- WP$_2$ (tungsten phosphide) [No. 36], +6.75% shear strain between [010] and [100]: HSE06 calculated band gap 0.00 eV [expt.: unstrained WP2 (Cmc21): band gap 0 eV (a metal, no gap)]
- ZnN (zinc nitride) [No. 216]: HSE06 calculated band gap 0.00 eV
- stibnite-type Bi$_2$S$_3$: DSH calculated band gap 2.01 eV [expt.: band gap 1.3 eV (direct)]
- Ba$_2$SeH$_2$ [No. 139]: HSE06 calculated band gap 2.96 eV
- Hg5Se2Te3 [R3m], on the lattice of Cd5Se2Te3: mTASK calculated band gap 0.00 eV
- LuIn$_2$AuO$_6$ (lutetium indium gold oxide) [No. 2]: r2SCAN0+SOC calculated band gap 4.38 eV
- HfRuFe4 [F-43m]: PBEsol calculated band gap 0.00 eV
- BSCl [No. 11]: HSE06+D3 calculated band gap 3.36 eV
- perovskite KZnF3 [Pm-3m]: optB88-vdW calculated band gap 3.80 eV
- Zr-Co-Al compound ZrCo$_2$Al [No. 139]: HSE06 calculated band gap 0.00 eV
- HfZrNiS$_4$ (hafnium zirconium nickel sulfide) [No. 8], +2% biaxial strain in the (001) plane, other dimensions held: r2SCAN calculated band gap 0.30 eV
- Mn-Rh-Ga compound MnRh$_2$Ga [No. 225]: HSE06 calculated band gap 0.00 eV
- Rb$_2$CN$_2$ [No. 12]: PBEsol calculated band gap 3.02 eV
- ordered Mg$_{0.2}$Hg$_{0.8}$Se$_{0.8}$Te$_{0.2}$ [No. 119], +1.2% biaxial strain in the (001) plane: HISS+SOC calculated band gap 0.41 eV
- Sb$_2$Se$_2$Te [No. 160]: r2SCANh calculated band gap 0.74 eV
- AgBa$_2$Br$_5$ (silver barium bromide) [No. 15], on the lattice of AgPb2Br5: M06-SX calculated band gap 3.99 eV
- W-Ru-Zn compound WRu$_2$Zn [No. 225]: HSE06 calculated band gap 0.00 eV
- Hf4AgGa [I422]: PBEsol calculated band gap 0.00 eV
- RbCa$_2$O$_6$At [No. 148]: HISS+SOC calculated band gap 4.08 eV
- ordered CdS$_{0.75}$Se$_{0.25}$ [No. 139]: PBEsol calculated band gap 0.00 eV
- Fe-Ir-Cd compound FeIr$_2$Cd$_3$ [No. 123]: HISS (remark: not the ground state) calculated band gap 0.00 eV
- BaHN [No. 107]: revM11 calculated band gap 7.78 eV
- ordered NiMo$_{0.5}$W$_{0.5}$Ge$_2$Si$_2$ [No. 21], on the lattice of Ti2MoWGe4Si4: HSE06 calculated band gap 0.00 eV
- SrSn2 [Pnma]: HSE06 (remark: doubtful) calculated band gap 0.26 eV